Computed values

| Formula | Symmetry | System | Theory | Remark | Volume [Å³ per atom] | experiment |
|---|---|---|---|---|---|---|
| Y4PdAu2Zn | R-3m | +1% uniaxial strain along [11-20] | r2SCAN | - | 22.6 | - |
| Ge3NO4F3 | R3 | - | rev-vdW-DF2 | - | 16.6 | - |
| MoCuO4 | Cmmm | - | r2SCAN | - | 11.1 | MoCuO4 (P-1): volume 12.68 Å³/atom (diffraction) |
| Mg2BiPO6 | Cmcm | - | HSE06 | - | 12.3 | Mg2BiPO6 (Pnma): volume 12.25 Å³/atom (diffraction) |
| Fr2TeCl6 | Fm-3m | +0.8% biaxial strain in the (110) plane | r2SCAN | - | 34.2 | - |
| Rb2InBiBr6 | R3, rhombohedral | - | PET-OMat-S (machine-learned potential) | - | 42.1 | - |
| Pd3Ag2Sb | Cmmm, orthorhombic | - | optB88-vdW | - | 17.4 | - |
| ScFeC2 | Amm2, orthorhombic | under biaxial strain of +0.8% in the (001) plane | r2SCAN | doubtful | 10.7 | - |
| CuCr2S4 | I41/amd | +1% biaxial strain in the (001) plane | PBEsol | - | 16.4 | unstrained CuCr2S4 (Fd-3m): volume 16.88 Å³/atom (diffraction) |
| Ta2GaC | P63/mmc, hexagonal | at 15 GPa | HSE06 | - | 13.3 | - |
| cubic perovskite BaSiO3 | Pm-3m | - | PBEsol | - | 10.8 | - |
| LaPd4Ga | Cmmm, orthorhombic | - | r2SCAN+rVV10 | - | 18.0 | - |